Simulation summary

BiVO4 in P-4m2, at 5 GPa
functional: PBE
volume: 12 Å³ per atom
observed: BiVO4 (Pbcn) at ambient pressure: volume = 13.51 Å³/atom (diffraction)

Mg3Zn3Al4N8 in C2
functional: PBEsol
volume: 11 Å³ per atom